Calculated properties

wurtzite AlN was studied in HSE06+D3(BJ), where its calculated band-gap energy equals 5.41 eV. In the lab, it shows a band gap of 6.2 eV (wurtzite, 300 K, direct).

SnGe2O6(001) (space group C2/c, monoclinic) (7.9-Å-thick slab) was studied in HSE06@PBE, where its calculated band-gap energy equals 2.67 eV.

TiVSi4 (space group F222, orthorhombic) was studied in optB86b-vdW, where its calculated band-gap energy equals 0.00 eV.

Within LAK, ScGaN2(11-20) (space group P3m1, trigonal) (10.1-Å-thick slab) is found to have a calculated band-gap energy of 2.25 eV.

Within LAK, Sc2NbVAl4Sb4 (space group C222, orthorhombic) is found to have a calculated band-gap energy of 0.00 eV.

Within HSE06@PBE, wurtzite MgS is found to have a calculated band-gap energy of 4.49 eV.

SbPO5 (space group C2/c, monoclinic) was studied in DFT-LDA, where its calculated band-gap energy equals 2.50 eV.

Within PW91, the (001) surface of TiSe (space group Pnma) (6.3 Å film) is found to have a calculated band-gap energy of 0.00 eV.

A thin film exposing the (11-20) face of LaCuO2 (around 8 angstroms thick, outermost lanthanum swapped out for indium) was studied in revTPSS, where its calculated band-gap energy equals 1.39 eV.

Within r2SCAN meta-GGA, ZnTe (space group F-43m) is found to have a calculated band-gap energy of 1.96 eV. Measurements on it find a band gap of 2.26 eV.

MgCdTe2 (space group I-42d, tetragonal) was studied in DFT-LDA, where its calculated band-gap energy equals 1.61 eV.

Within HSE06+D3(BJ), Sc3Al2N5 (space group C2/m, monoclinic) is found to have a calculated band-gap energy of 1.77 eV.

MnZnS2 (space group P3m1, trigonal) was studied in HSE06 hybrid DFT (remark: not the ground state), where its calculated band-gap energy equals 2.35 eV.

Within GGA-PBE, chalcopyrite LiInTe2 is found to have a calculated band-gap energy of 1.54 eV. In experiments on it, the band gap is 1.5 eV (tetragonal, direct).

Within HSE06 hybrid DFT, CrF3(10-10) (space group R-3c, rhombohedral) (7.1-Å-thick slab) is found to have a calculated band-gap energy of 3.24 eV.

Within GGA-PBE, CdHgZnTe3(010) (space group Cm, monoclinic) (6.9-Å-thick slab) is found to have a calculated band-gap energy of 1.22 eV.

Within HSE06 hybrid DFT, a sheet of ZrSSe (space group P-3m1) (4 layers) is found to have a calculated band-gap energy of 1.18 eV. Experimentally, ZrSSe (P-3m1) has a band gap of 1.46 eV (single crystal, n-type, approximate).

Within PBEsol+U, BaSrZrTiO6 (space group F-43m, cubic) is found to have a calculated band-gap energy of 2.56 eV.

Within HSE06 hybrid DFT, a sheet of 6H-CdI2 (space group P-3m1) (4 layers) is found to have a calculated band-gap energy of 3.17 eV. Measurements on bulk CdI2 (hexagonal) find a band gap of 3.47 eV.

Ba2PCl (space group R-3m) was studied in HSE06@PBE, where its calculated band-gap energy equals 1.93 eV.

A 2D slab of Al5InTe3Se3 was studied in HSE06@PBE, where its calculated band-gap energy equals 2.41 eV.

A thin film exposing the (110) face of AlAs (around 14 angstroms thick, outermost arsenic swapped out for antimony) was studied in r2SCAN meta-GGA, where its calculated band-gap energy equals 0.64 eV.

Within GGA-PBE, a thin film exposing the (0001) face of SiO2 (around 7 angstroms thick, outermost oxygen swapped out for selenium) is found to have a calculated band-gap energy of 2.33 eV.

A 2D slab of orthorhombic GeS (3 layers thick) was studied in HSE06@PBE, where its calculated band-gap energy equals 2.02 eV. In the lab, GeS (Pnma) shows a band gap of 1.6 eV (nanostructure, 60 layers, absorption edge).